Simulation summary

Crystal; Space group; System; experiment; Method; Remark; Result
SnPb2Ge; P-4m2, tetragonal; -; -; MACE-MPA-0 (machine-learned potential); -; atomic volume 35.5 A^3/atom
Ni5Ho8Tm4Sb; Immm, orthorhombic; -; -; GGA-PBE; 4f levels left out; calculated E_CBM − E_VBM over the mesh k-points only (may exceed the true E_g, taken as 0 if below 0.1 eV) 0.00 eV
Al2BN3; P3m1; at 2 GPa; -; mBJ; -; m_e* 0.40 m_0
Cr4Mn3MgO12; Im-3, cubic; -; -; PBE+U; -; E_form -2.18 eV atom⁻¹
BaSrTi2O6; Fm-3m; -; BaSrTi2O6 (alloy, Pm-3m): smallest direct gap = 3.96 eV (film, optical transmittance); GGA-PBE; -; calculated lowest direct bandgap 1.822 eV
Hf2ZrTiSi4; Pm; -1.5% biaxial strain in the (100) plane; -; GGA-PBEsol; -; "lattice parameter a 5.217 angstrom; unit-cell parameter b 3.672 angstrom; cell length c 6.674 angstrom; D_calc 7.902 g/cm^3; average nearest-neighbour interatomic distance 2.524 angstrom; minimum first-shell distance around Hf 2.619 angstrom"
SrPbZr2O6; Pmm2; -1.2% uniaxial strain along [010]; -; GGA-PBE; -; "maximum distance from Pb to its first-shell neighbors 2.536 angstrom; ⟨ε_⊥⟩ 0.410 %"
InGaAs2; P3m1; -; -; r²SCAN; -; "D_calc 5.423 g/cm^3; average nearest-neighbour interatomic distance 2.506 angstrom; lattice parameter a 4.151 angstrom; cell length c 6.862 angstrom; mean distance d_avg of the 4 nearest atoms from the As site 2.554 angstrom"
1T-TiSe2; P-3m1, trigonal; -; -; optB88-vdW; -; "density of electronic states g(E) within roughly 0.2 eV on either side of the Fermi level 0.283 states/eV per atom; Fermi-surface average of v_F 3.462 10⁵ m/s"
AlScGaInO6; Cm, monoclinic; +2.4% biaxial strain in the (001) plane, other dimensions held; -; GGA-PBE; -; hole conductivity effective mass (directional harmonic mean) 2.874 m_0
ZnCdS2; P-4m2, tetragonal; on the lattice of CdZnSe2; -; PET-OMAD-S (machine-learned potential); -; K_0 34 GPa
B2 IrAl; Pm-3m; -; -; AM05; -; "isotropic shear modulus μ (Hill approximation) 103.9 GPa; Young's modulus (Voigt–Reuss–Hill average) 273.9 GPa; elastic modulus C11 335.8 GPa; elastic modulus C12 208.5 GPa; elastic modulus C44 144.3 GPa"